First-principles data

Lu5Zr2TiN8 in C2/m (wavelength: 555, thickness: 200) was studied in DFT (PBEsol), where its ΔR between polarizations at 555 nm equals 1 points.
Within AMSET without the carriers' screening of phonons (r2SCAN's bands fitted to HSE06's, with spin-orbit coupling), Cd2ZnSe3 in Imm2 is found to have a relative contribution of polar optical phonons to hole scattering in the pure crystal at 900 K of 94 %, a ratio of the maximum p-type power factor along the best axis to the worst-axis power factor at the same carrier concentration (AMSET, 900 K) of 1.3, a maximum p-type power factor along the best axis at 900 K from AMSET of 15.0 μW/(cm K²), an AMSET electrical conductivity at 900 K for a hole concentration of 10¹⁹ cm⁻³ of 11 S/cm and an AMSET-calculated mobility at 900 K for a hole concentration of 10¹⁹ cm⁻³ of 7 cm² V⁻¹ s⁻¹.
LiCuAl7O14H5 in R3m was studied in r2SCAN meta-GGA, where its K0 equals 172 GPa.
monoclinic hafnium molybdate in C2/c, #15 was studied in HSE06 hybrid DFT, where its κL along the highest-κL direction (BTE, HSE06, 300 K) equals 3.03 W/(m·K).
CoV2Se4 in C2/m, #12 was studied in HSE06 hybrid DFT, where its calculated energy band gap equals 0.95 eV.
TlCu3O2 in P-3m1, #164 was studied in r2SCAN+U, where its cell volume per atom equals 16.4 A^3/atom.
YSc4N4 in I4/m (spin-orbit: if heavy) was studied in r2SCAN meta-GGA, where its lowest principal value of ρe-ph at 300 K from r2SCAN with any correction for spin-orbit interaction equals 27.02 micro-ohm cm, its maximum-to-minimum directional resistivity ratio from r2SCAN with any spin-orbit coupling correction equals 1.04, its phonon-limited resistivity at 77 K from the Ziman formula (r2SCAN, including any spin-orbit correction) equals 1.14 micro-ohm cm, its relative increase in electron-phonon resistivity with temperature at 300 K in r²SCAN (spin-orbit correction included, if any) equals 0.491 % per K, its r2SCAN Drude scattering time τ of electrons at 300 K, including any SOC correction equals 21.1 fs and its Drude plasma frequency from r2SCAN, SOC-corrected where applicable equals 2.89 eV.
Ta2V4O9 in P-3c1 was studied in r2SCAN+U, where its calculated minimum direct band gap equals 1.68 eV and its calculated band gap with SOC equals 1.58 eV.
ScNb2 in P-3m1 was studied in r2SCAN meta-GGA, where its total magnetic moment per atom equals 0.00 Bohr magnetons per atom.
Within r2SCAN meta-GGA, CaTiO3 in R-3 is found to have a cell volume per atom of 12.1 A^3/atom. Measurements on CaTiO3 (Pnma) find a volume of 11.18 Å³/atom (diffraction).
Within HSE06 hybrid DFT, TlSr2LaHf2Zr2O12 in P1, #1 (temperature: 300) is found to have a HSE06 lattice thermal conductivity along the most conductive direction at 300 K of 2.24 W/(m·K), a mean lattice contribution to the thermal conductivity at 300 K with all elements monoisotopic (Boltzmann equation, HSE06) of 2.11 W/(m·K), a 4-phonon scattering normalised by total scattering for heat-transporting modes at 300 K (phonon Boltzmann equation, HSE06 hybrid DFT) of 9.2 %, a phonon mean-free-path at a normalised accumulated thermal conductivity of 0.5 at 300 K (Peierls–Boltzmann equation, HSE06) of 31.9 nm, a lattice thermal conductivity κa at 300 K (Boltzmann transport, HSE06 hybrid functional) of 2.08 W/(m·K) and a bb component of the lattice thermal conductivity tensor at 300 K (BTE with HSE06 force constants) of 2.03 W/(m·K).
1T-PdS2 in P-3m1 was studied in optB86b-vdW, where its total magnetic moment per atom equals 0.00 Bohr magnetons per atom.
Within Boltzmann equation in r2SCAN, magnesium cobaltite in Pnma, #62 is found to have a relative coherence contribution to the lattice thermal conductivity at 300 K (BTE, r2SCAN) of 4.58 %, a ratio of κL in the most conductive direction to that in the least conductive at 300 K (Boltzmann transport, r²SCAN) of 3.89, a 300 K lattice thermal conductivity (LTC) in the lowest-κ direction from r2SCAN Boltzmann transport calculations of 6.70 W/(m·K), an average phonon linewidth-to-frequency ratio at 300 K from the Boltzmann transport equation with r2SCAN of 1.17 % and an isotropic average of the lattice thermal conductivity tensor at 300 K (Boltzmann transport, r2SCAN meta-GGA) of 14.10 W/(m·K).
Within r2SCAN+rVV10, CsCdInSb2 in P3m1, #156 is found to have a formation energy of -0.40 eV/atom.
NaMo2O4(001) in P-1, #2 was studied in r2SCAN meta-GGA, where its specific surface energy equals 0.60 J/m^2.
Within r2SCAN meta-GGA, BiGaO3 in Pmc21, #26 is found to have an ε∞ (r2SCAN) of 5.15.
monoclinic InGaO3 in C2/m was studied in r2SCAN meta-GGA, where its cell volume per atom equals 12.4 A^3/atom. In experiments on InGaO3 (P63/mmc), the volume is 11.42 Å³/atom (diffraction).
NiTi2O5 in C2/c, #15 was studied in r2SCAN, with HSE06's ε∞, where its total (electronic + ionic) dielectric constant equals 31.0.
CaTa2O6 in Pmn21 was studied in r2SCANh (remark: without LO-TO splitting), where its top zone-centre optical mode equals 960 cm-1.
RbBiS2 in R-3m, #166 was studied in r2SCAN meta-GGA, where its electronic dielectric constant equals 6.84, its lowest optical phonon frequency at Γ equals 46 cm-1, its maximum phonon frequency ω_max at Γ (with NAC) equals 263 cm-1 and its mean infrared-active phonon frequency equals 57 cm-1.
BaLa2MnSeS4 in I4/mcm, #140 was studied in r2SCAN meta-GGA, where its K0 equals 57 GPa.
Cu5MgO8 in I-4m2, #119 was studied in Boltzmann equation in r2SCAN+U, where its proportion of κ_lat carried by intermode tunnelling at 300 K calculated with r2SCAN+U equals 3 % and its mean relative phonon linewidth at 300 K (r2SCAN+U) equals 1.2 %.
HfNbC in Pmn21, #31 was studied in r2SCAN meta-GGA, where its formation energy equals -0.63 eV/atom.
Within r2SCAN meta-GGA, ThCr2Si2-type PrIr2Si2 is found to have a cell volume per atom of 17.3 A^3/atom.
Within HSE06 hybrid DFT, MnSi3C2N2 in P-4m2 is found to have a calculated minimum direct band gap of 2.83 eV.
Mg4VO5 in C2/m, #12 was studied in r2SCAN+U, where its modulus of rigidity equals 129 GPa and its elastic modulus (E) equals 310 GPa.
LaGeAsO6 in P-6c2, #188 was studied in r2SCAN meta-GGA, where its calculated energy band gap equals 4.64 eV.
Within DFT (PBEsol), Ac2O3 in C2/m is found to have a K0 of 103 GPa.
NaZn2Bi2 in P-3m1, #164 was studied in r2SCAN+rVV10, where its total magnetic moment per atom equals 0.00 Bohr magnetons per atom.
SrPb4Te5 in I4/mmm, #139 was studied in r2SCAN+rVV10, where its total magnetic moment per atom equals 0.00 Bohr magnetons per atom.
IrVO4 in C2/m, #12 (temperature: 300, grain: 50) was studied in Boltzmann equation in r2SCAN+U, where its orientation-averaged phonon thermal conductivity at T = 300 K from r²SCAN+U Boltzmann transport calculations equals 12.82 W/(m·K), its r2SCAN+U BTE phonon thermal conductivity κph in the direction of poorest heat conduction at 300 K equals 10.32 W/(m·K), its lattice thermal conductivity anisotropy κ_max/κ_min at 300 K (r2SCAN+U, BTE) equals 1.57, its r2SCAN+U BTE mode-averaged phonon linewidth normalized by frequency at 300 K equals 0.95 %, its relative contribution of phonon coherences to the lattice thermal conductivity at 300 K (BTE, r2SCAN+U) equals 2.04 % and its average κ_lat (r2SCAN+U, 300 K, grain size 50 nm) equals 4.7 W/(m·K).
Mn5Sc2S8 in I4/mmm, #139 was studied in r2SCAN meta-GGA (remark: the magnetic order is undecided), where its site magnetic moment (max.) equals 4.28 μ_B, its magnetic polarization J equals 0.21 T and its magnetic energy difference ΔE = E_other − EFM (lowest-energy other order) equals -83 meV per magnetic atom.